DFT results

| compound | space group | case | theory | remark | result | experimental value |
|---|---|---|---|---|---|---|
| GaAl3O6 | R3 | +1.2% biaxial strain in the (0001) plane | SevenNet-l3i5 (machine-learned potential) | - | average volume per atom 9 Å³/atom | - |
| Re2SSeTe2 | P3m1 | - | rev-vdW-DF2 | - | heat of formation 0.0 eV/atom | - |
| monoclinic WTaS4 | P2/m | - | GGA-PBEsol | doubtful: it includes the strain energy of another functional's geometry | heat of formation -1.0 eV/atom | - |
| hexagonal HfSiC2 | P63mc | - | GGA-PBE | - | density ρ 7.202 g/cm³; mean NN distance 1.957 Å; length of lattice vector a 3.369 Å; unit-cell parameter c 10.81 Å; ⟨dNN⟩ (Hf site, 4-fold coordination) 2.129 Å | - |
| orthorhombic TaNbC2 | Imm2 | - | RPBE | - | average volume per atom 12 Å³/atom | - |
| orthorhombic In4AlP5 | Imm2 | under 4 GPa | MACE-MPA-0 (machine-learned potential) | - | average volume per atom 24 Å³/atom | - |
| orthorhombic WHfSi2O8 | Imm2 | +2% (001) biaxial strain, out-of-plane dimension fixed | HSE06@PBE | - | theoretical smallest direct gap 1.444 eV | - |
| SnSTe | - | two-dimensional (2D) nanosheet, with the lattice vectors of MoSTe | rev-vdW-DF2 | doubtful | E_vac − EF 6.4 eV | - |
| rhombohedral ScBiRu2O6 | R3 | - | MACE-MPA-0 (machine-learned potential) | - | K0 172 GPa | - |
| PdNi | P-6m2 | +1.5% biaxial strain in the (10-10) plane | SCAN | doubtful: the cells may be in different spin or electronic states, so their differences needn't come from the stated change | average DOS within approximately ±0.2 eV of the Fermi level 0.958 states/eV per atom; mean Fermi velocity ⟨vF⟩ 3.508 10⁵ m/s; spin polarization near the Fermi level -71.24 %; maximum atom-resolved spin moment 1.023 μB | - |
| body-centered cubic Ti | - | under 20 GPa | MACE-MPA-0 (machine-learned potential) | - | average volume per atom 15 Å³/atom | Ti (Im-3m) at ambient pressure: volume 17.68 Å³/atom (298 K, diffraction) |
| tetragonal Cu2FeGeS4 | I-42m | - | revPBE | - | average DOS within approximately ±0.2 eV of the Fermi level 0.236 states/eV per atom; spin polarization near the Fermi level -34.65 %; maximum atom-resolved spin moment 2.952 μB | ordered moment 3.5 μB (for Fe, give or take 0.3, at 4.2 K, by neutron diffraction, on a powder) |
| trigonal InGa2P3 | P3m1 | - | GGA-PBEsol | - | K0 76 GPa | - |
| CdCl2 | - | sheet, +1% biaxial strain in its plane | r²SCAN | - | VBM depth below vacuum 8.4 eV | - |
| In3ScAl2N6 | P31m | - | LAK | - | theoretical smallest direct gap 1.941 eV | - |
| cubic NbMnCoIn | F-43m | with the lattice vectors of NbMnCoAl | LDA | - | Fermi-level density of states 0.178 states/eV per atom; mean Fermi velocity ⟨vF⟩ 1.791 10⁵ m/s | - |